Computed values

Within GGA-PBE, tetragonal CuO (cupric oxide) [P4_2/mmc] (-1% strain applied along the [110] axis) is found to have a volume of 11.2 Å³ per atom. Experiment gives unstrained CuO (C2/c) a volume of 9.85 Å³/atom (diffraction).

orthorhombic S6SeZn7 [Imm2] ((001) in-plane biaxial strain of -0.5%) was studied in r2SCAN meta-GGA, where its volume equals 19.9 Å³ per atom.

Hg2SeTe [P3m1] was studied in AM05, where its volume equals 33.1 Å³ per atom.

Within r2SCAN meta-GGA, cubic lanthanum aluminate [Pm-3m] (-1.6% strain applied along the [111] axis) is found to have a volume of 10.7 Å³ per atom. In experiments on unstrained LaAlO3 (Pm-3m), the volume is 11.08 Å³/atom (diffraction).

Within MACE-MPA-0 (machine-learned potential), monoclinic GeHfO8Ti2 [P2] is found to have a volume of 12.2 Å³ per atom.

Within r2SCAN+rVV10, trigonal MoN2Zr [P-3m1] is found to have a volume of 11.0 Å³ per atom.

Within GGA-PBEsol, trigonal MgTe3Zn2 [P3m1] is found to have a volume of 29.7 Å³ per atom.

Within PET-OMAD-S (machine-learned potential), orthorhombic ordered Cd0.25Zn0.75O [Amm2] ((001) in-plane biaxial strain of +1%) is found to have a volume of 12.8 Å³ per atom.

Within SevenNet-0 (machine-learned potential), HgTe [F-43m] is found to have a volume of 37.0 Å³ per atom. Experimentally, HgTe (F-43m) has a volume of 33.50 Å³/atom (diffraction).

Within PET-OMAD-S (machine-learned potential), monoclinic CHf2N [C2] ((001) in-plane biaxial strain of +0.75%) is found to have a volume of 11.9 Å³ per atom.

fluorite-type lutetium dihydride ((001) in-plane biaxial strain of -3%) was studied in PET-OMat-S (machine-learned potential), where its volume equals 10.2 Å³ per atom. As measured, unstrained LuH2 (Fm-3m) has a volume of 10.62 Å³/atom (diffraction).

cubic Ga4NP3 [P-43m] was studied in GFN1-xTB (tight binding), where its volume equals 20.1 Å³ per atom.

Within Stillinger-Weber (force field), orthorhombic Cd7S3Se2Te2 [Imm2] ((010) in-plane biaxial strain of +1%) is found to have a volume of 28.4 Å³ per atom.

Within r2SCAN meta-GGA, rock-salt KBr [Fm-3m] is found to have a volume of 36.1 Å³ per atom. As measured, KBr (Fm-3m) has a volume of 35.94 Å³/atom (diffraction).

Within PBE+D2, ScAlN2 [P4/mmm] (+0.8% biaxial strain in the (100) plane) is found to have a volume of 10.2 Å³ per atom.

γ-TiAl [P4/mmm] was studied in EAM (force field), where its volume equals 17.4 Å³ per atom.

Within MACE-MPA-0 (machine-learned potential), orthorhombic Cu2CoSnSe4 (copper cobalt tin selenide) [Fmm2] (-1.5% strain applied along the [001] axis) is found to have a volume of 22.9 Å³ per atom. As measured, unstrained Cu2CoSnSe4 (I-42m) has a volume of 22.72 Å³/atom (diffraction).

hexagonal ScN (scandium nitride) [P6_3/mmc] (NiAs-type starting geometry) was studied in MACE-MPA-0 (machine-learned potential), where its volume equals 12.0 Å³ per atom. In experiments on ScN (Fm-3m), the volume is 10.94 Å³/atom (diffraction).

tetragonal ordered Al0.25In0.5Ga0.25As [P-42m] was studied in SevenNet-l3i5 (machine-learned potential), where its volume equals 26.6 Å³ per atom.

face-centered tetragonal indium was studied in GGA-PBE, where its volume equals 27.3 Å³ per atom. When it is measured, the volume is 25.49 Å³/atom (diffraction).

tetragonal PRe3 [I-42m] was studied in r2SCAN meta-GGA, where its volume equals 13.9 Å³ per atom.

rhombohedral HfO8Ta3 [R-3] (pressurized to 1.5 GPa) was studied in GGA-PBE, where its volume equals 10.9 Å³ per atom.

Within GGA-PBEsol, hexagonal ordered InGa0.5Al0.5S3 [P-6m2] (pressurized to 1 GPa) is found to have a volume of 20.4 Å³ per atom.

SnSi7Ge8 [Cm] (-2.4% biaxial strain in the (100) plane) was studied in GGA-PBE, where its volume equals 21.9 Å³ per atom.